Calculated properties

Calculations on CdPbAsSb (Cm, monoclinic) with LDA yield an atomic volume of 31.6 A^3/atom.
With r2SCAN, we obtain for LaInO (lanthanum indium oxide) (P4/nmm, tetragonal) an atomic volume of 23.8 A^3/atom.
With HSE06, we obtain for PbF₃ (lead fluoride) (Fm3̄m, cubic) an atomic volume of 22.9 A^3/atom.
With HSE06, we obtain for BaCuBiSe₃ (barium copper bismuth selenide) (P2₁/m, monoclinic) an atomic volume of 28.2 A^3/atom.
Calculations on YScGa6Al4N12 (C2) with PBEsol (remark: doubtful: it relaxed to a cell whose proportions differ from the given one's by over 8%) yield an atomic volume of 11.8 A^3/atom.
Calculations on MgZn2Se2Te (Cm) with PBEsol yield an atomic volume of 25.5 A^3/atom.
Calculations on CuGaS2 (Fdd2) with PBEsol (remark: doubtful: it relaxed to a cell whose proportions differ from the given one's by over 8%) yield an atomic volume of 18.6 A^3/atom. As measured, CuGaS2 (I-42d) has a volume of 18.75 Å³/atom (diffraction).
With PET-OMat-S (machine-learned potential), we obtain for Cs2GeCl5I (I4mm) an atomic volume of 35.7 A^3/atom.
Calculations on Y2CoIr2Rh (C2/m) with r2SCAN yield an atomic volume of 17.0 A^3/atom.
With r2SCAN, we obtain for Sr₃Tl₆As₄P₂ (P1̄, triclinic) an atomic volume of 29.5 A^3/atom.
Calculations on LiAgUF₈ (lithium silver uranium fluoride) (I4̄m2, tetragonal) with PBEsol yield an atomic volume of 14.6 A^3/atom.
Calculations on HfTi₄MoSi₄ (hafnium titanium molybdenum silicide) (P4/m, tetragonal) with PBEsol yield an atomic volume of 15.0 A^3/atom.
With r2SCAN+D3(BJ), we obtain for GaAl₃AsP₂Bi (Cm, monoclinic) an atomic volume of 23.3 A^3/atom.
Calculations on Ba3AlO (Pm-3m) with LDA yield an atomic volume of 30.2 A^3/atom.
With AM05, we obtain for KLi₂Au₃P₂ (potassium lithium gold phosphide) (R3̄m, rhombohedral) an atomic volume of 20.9 A^3/atom.
With SevenNet-0 (machine-learned potential), we obtain for orthorhombic LaInO3 (Pnma) an atomic volume of 14.5 A^3/atom. When it is measured, the volume is 13.97 Å³/atom (295 K, diffraction).
With HSE06, we obtain for AgTlI₂ (silver thallium iodide) (I4/mcm, tetragonal) an atomic volume of 35.2 A^3/atom. In the lab, it shows a volume of 33.30 Å³/atom (diffraction).
Calculations on ZrAgIn2 (P4/mmm) with r2SCAN yield an atomic volume of 20.8 A^3/atom.
With r2SCAN, we obtain for intermetallic Sr₃Al₂Sn₂ (Immm, orthorhombic) an atomic volume of 31.9 A^3/atom. Experiment gives it a volume of 31.21 Å³/atom (diffraction).
Calculations on Y4InS3 (I4/mmm) with LDA yield an atomic volume of 21.7 A^3/atom.
Calculations on intermetallic Pd₄Au₃ (Immm, orthorhombic) with PBEsol yield an atomic volume of 15.6 A^3/atom.
With EAM (force field), we obtain for intermetallic W₄Ta₇Mo₅ (P4̄3m, cubic) an atomic volume of 16.6 A^3/atom.
Calculations on In2Al2GaP3S3 (Pmm2) with PET-MAD-S 1.6 (machine-learned potential) yield an atomic volume of 23.2 A^3/atom.
With r2SCAN, we obtain for Al₅Si (aluminum silicide) (P6̄2m, hexagonal) an atomic volume of 15.6 A^3/atom.